formula & symmetry & case & theory & calculated band gap [eV] & experiment \\
\hline
MgS & P42/mnm & under 2 GPa pressure & optB88-vdW & 3.47 & - \\
SrSnS2 & P21/m & - & LDA & 0.59 & - \\
ScAlN2 & P-3m1 & - & PBEsol0 & 1.91 & - \\
In5Al3N8 & Cm & - & HISS & 2.43 & - \\
Ta2CoAl3 & R-3m & under 2.5 GPa pressure & r2SCAN+rVV10 & 0.00 & - \\
YAuS2 & R-3m & - & evGW0@r2SCAN & 3.26 & - \\
CsKZn2P2 & P-3m1 & - & HSE06 & 1.32 & - \\
MgLi2SnTe4 & I-4 & at 2 GPa & r²SCAN & 1.48 & - \\
ZrTiAg & I4mm & uniaxially strained by +1% along [100] & r²SCAN & 0.00 & - \\
Ag2HgGeSe3Te & Cm & under 4 GPa pressure & HSE12 & 0.88 & - \\
LaPt3B & P4mm & - & HSE06 & 0.00 & - \\
cubic antiperovskite Mg3NSb & - & (001) in-plane biaxial strain of +1.6%, no out-of-plane cell relaxation & r²SCAN & 1.09 & Mg3NSb (Pm-3m): smallest direct gap 1.3 eV (film, 295 K, optical absorption onset) \\
LaAuInGa2 & C2 & - & HSE06 & 0.00 & - \\
8H-ZnS & - & under 12 GPa pressure & HSE06 & 3.96 & ZnS (8H, P63mc) at ambient pressure: band gap 3.83 eV \\
HfAg2 & P6/mmm & cell parameters taken from HfCu2 & HSE06 & 0.00 & - \\
Nb2IrPt5 & I4/mmm & -3% strain along the [100] axis, no transverse cell relaxation & HSE06 & 0.00 & - \\
SrCaSc2As2O2 & Pm & cell parameters taken from SrCaSc2P2O2 & r²SCAN & 0.87 & - \\
ScAgTe2 & R3m & - & mBEEF & 0.67 & - \\
AuGeAs & R3m & - & r2SCAN0 & 1.86 & - \\
fluorite CaF2 & - & input symmetry Immm & B3PW91 & 9.72 & band gap 12.5 eV \\
CsKPdO2 & C2/m & cell parameters taken from KRbPdO2 & HSE06 & 3.06 & - \\
CaMgRb2I6 & Pm & - & rVV10 & 2.70 & - \\
Sc2TiO & Cmmm & cell parameters taken from Sc2ZrO & HISS & 0.00 & - \\
BaTiTa2O8 & P-3m1 & cell parameters taken from BaTiV2O8 & r2SCAN+rVV10 & 3.45 & - \\